DFT results

With DFT-HSE06, we obtain for Nb$_7$Cr in I4/mmm, no. 139 a density of states within about 0.2 eV of the Fermi level of 1.069 states/eV per atom.

With rMS-RPBEl, we obtain for FeGaIn in Pmmm, no. 47 a density of states within about 0.2 eV of the Fermi level of 0.554 states/eV per atom, a mean Fermi velocity of 4.558 10⁵ m/s, a spin polarisation near the Fermi level of -6.83 % and a largest spin moment on one atom of 1.623 μB.

With DFT-r2SCAN, we obtain for Ti4N in Cmce a density of states within about 0.2 eV of the Fermi level of 0.595 states/eV per atom.

Calculations on TiSnPtTe$_6$ in Cm, no. 8 with rev-vdW-DF2 yield a density of states within about 0.2 eV of the Fermi level of 0.424 states/eV per atom.

Calculations on Sc$_5$Ag$_4$Sn in P4/mmm, no. 123 with DFT (LDA) (remark: doubtful: the average over energy may be far from the value at the Fermi level itself, and can even change the other way) yield a density of states within about 0.2 eV of the Fermi level of 0.917 states/eV per atom.

With r²SCAN+rVV10, we obtain for HfPt$_2$Se$_5$Te in P3m1, no. 156 ((0001)-plane biaxial strain: +1.5%) (remark: doubtful: the average over energy may be far from the value at the Fermi level itself, and can even change the other way) a density of states within about 0.2 eV of the Fermi level of 0.105 states/eV per atom.

With vdW-DF2, we obtain for AgCuAu$_3$Sn$_3$ in P3m1, no. 156 ((10$\bar{1}$0)-plane biaxial strain: -1.5%) a density of states within about 0.2 eV of the Fermi level of 0.375 states/eV per atom.

Calculations on WTiS$_2$Se$_2$ in P3m1, no. 156 (keeping the WZrS$_2$Se$_2$ lattice) with r²SCAN+rVV10 yield a density of states within about 0.2 eV of the Fermi level of 0.402 states/eV per atom.

Calculations on VPt$_3$ in Pm$\bar{3}$m, no. 221 (P = 6 GPa) with DFT-r2SCAN yield a density of states within about 0.2 eV of the Fermi level of 0.909 states/eV per atom, a mean Fermi velocity of 2.985 10⁵ m/s, a spin polarisation near the Fermi level of 61.52 % and a largest spin moment on one atom of 1.593 μB. Experiment gives VPt3 (phase not stated) at ambient pressure an ordered moment of 1 μB (for V, 1.7 K, atomically ordered).

With r²SCAN+rVV10, we obtain for Mn2Rh3Ge in P-3m1 (at 6 GPa) a density of states within about 0.2 eV of the Fermi level of 0.243 states/eV per atom, a spin polarisation near the Fermi level of 61.60 % and a largest spin moment on one atom of 3.847 μB.

Calculations on ZrCo$_2$NiSi$_5$ in P3m1, no. 156 with DFT-r2SCAN yield a density of states within about 0.2 eV of the Fermi level of 0.374 states/eV per atom.

Calculations on YNiAg in Pmma, no. 51 with rSCAN yield a density of states within about 0.2 eV of the Fermi level of 0.714 states/eV per atom.

Calculations on purple plague (AuAl2) in Fm-3m with DFT (LDA) yield a density of states within about 0.2 eV of the Fermi level of 0.305 states/eV per atom and a mean Fermi velocity of 10.89 10⁵ m/s.

With DFT (LDA), we obtain for NiPd$_2$Sn$_4$ in Cm, no. 8 ((010) in-plane biaxial strain of -4.5%, no out-of-plane cell relaxation) a density of states within about 0.2 eV of the Fermi level of 0.356 states/eV per atom.

With DFT-r2SCAN, we obtain for NbCu7 in Fm-3m (+1.6% biaxial strain in the (001) plane) (remark: doubtful) a density of states within about 0.2 eV of the Fermi level of 0.448 states/eV per atom and a largest spin moment on one atom of 1.053 μB.

With DFT-HSE06, we obtain for CrPt$_2$ in Immm, no. 71 (keeping the NbPt$_2$ lattice) a density of states within about 0.2 eV of the Fermi level of 0.624 states/eV per atom, a spin polarisation near the Fermi level of 44.34 % and a largest spin moment on one atom of 3.643 μB.

With HISS, we obtain for CeZnPb in P63/mmc a density of states within about 0.2 eV of the Fermi level of 0.966 states/eV per atom, a spin polarisation near the Fermi level of 48.17 % and a largest spin moment on one atom of 1.079 μB.

With HSEsol, we obtain for La$_2$Ir$_3$CuGa$_4$ in P$\bar{4}$m2, no. 115 ((110) in-plane biaxial strain of +2%, no out-of-plane cell relaxation) a density of states within about 0.2 eV of the Fermi level of 0.574 states/eV per atom, an energy relative to the unstrained cell of 12.54 meV/atom and a mean in-plane stress, positive in tension of 5.212 GPa.

With DFT (LDA), we obtain for Ta3Ir3Cu4 in P3m1 a density of states within about 0.2 eV of the Fermi level of 0.902 states/eV per atom.

With vdW-DF2, we obtain for Fe7Co3 in P3m1 a density of states within about 0.2 eV of the Fermi level of 1.427 states/eV per atom, a spin polarisation near the Fermi level of -55.00 % and a largest spin moment on one atom of 2.497 μB.

With vdW-DF-cx, we obtain for TaSn in I4/mmm (on the lattice of VSn) a density of states within about 0.2 eV of the Fermi level of 0.811 states/eV per atom and a mean Fermi velocity of 3.889 10⁵ m/s.

With rev-vdW-DF2, we obtain for MoTiSe$_4$ in C2/m, no. 12 a density of states within about 0.2 eV of the Fermi level of 0.628 states/eV per atom.

With DFT-PBEsol, we obtain for β-brass (CuZn) a density of states within about 0.2 eV of the Fermi level of 0.244 states/eV per atom and a mean Fermi velocity of 12.94 10⁵ m/s.

Calculations on RuNi$_6$Ag$_3$ in P3m1, no. 156 with DFT-PBEsol yield a density of states within about 0.2 eV of the Fermi level of 1.311 states/eV per atom, a spin polarisation near the Fermi level of -50.41 % and a largest spin moment on one atom of 0.666 μB.

Calculations on MnPtCu2 in P4/mmm (at 2.5 GPa) with DFT-PBEsol yield a density of states within about 0.2 eV of the Fermi level of 0.356 states/eV per atom, a mean Fermi velocity of 5.374 10⁵ m/s, a spin polarisation near the Fermi level of -26.83 % and a largest spin moment on one atom of 3.823 μB.

With vdW-DF-cx, we obtain for Pt$_3$Ge in I4/mcm, no. 140 (P = 3 GPa) (remark: doubtful: the average over energy may be far from the value at the Fermi level itself, and can even change the other way) a density of states within about 0.2 eV of the Fermi level of 0.258 states/eV per atom.

With DFT-r2SCAN, we obtain for zirconium mononitride in P6$_3$/mmc, no. 194 (remark: doubtful: the k-mesh, or the interpolation on it, may be too coarse) a density of states within about 0.2 eV of the Fermi level of 0.270 states/eV per atom and a mean Fermi velocity of 4.861 10⁵ m/s.

Calculations on RbMnP in P4/nmm, no. 129 with rev-vdW-DF2 (remark: doubtful: this method may have relaxed the cell to another structure than the given one) yield a density of states within about 0.2 eV of the Fermi level of 0.552 states/eV per atom, a largest spin moment on one atom of 2.702 μB, a magnetocrystalline anisotropy (positive for an easy axis) of 0.062 meV/atom, a magnetocrystalline anisotropy per volume (positive for an easy axis) of 0.353 MJ/m³ and an orbital moment of the most magnetic element of 0.006 μB. Experiment gives it an ordered moment of 3.87 μB (powder, for Mn, 12.5 K, neutron diffraction).

With rSCAN, we obtain for BaSrCdLaTe$_4$ in P2/m, no. 10 a density of states within about 0.2 eV of the Fermi level of 0.553 states/eV per atom.

With DFT-PBEsol, we obtain for FeAuAs4 in P2/m a density of states within about 0.2 eV of the Fermi level of 0.428 states/eV per atom.

With DFT (LDA), we obtain for Ti$_2$Mo$_2$Ru in I4/mmm, no. 139 (uniaxial strain ε = +1.2% along [100]) a density of states within about 0.2 eV of the Fermi level of 0.497 states/eV per atom.

With rSCAN, we obtain for B20 nickel monosilicide in P2$_1$3, no. 198 a density of states within about 0.2 eV of the Fermi level of 0.311 states/eV per atom.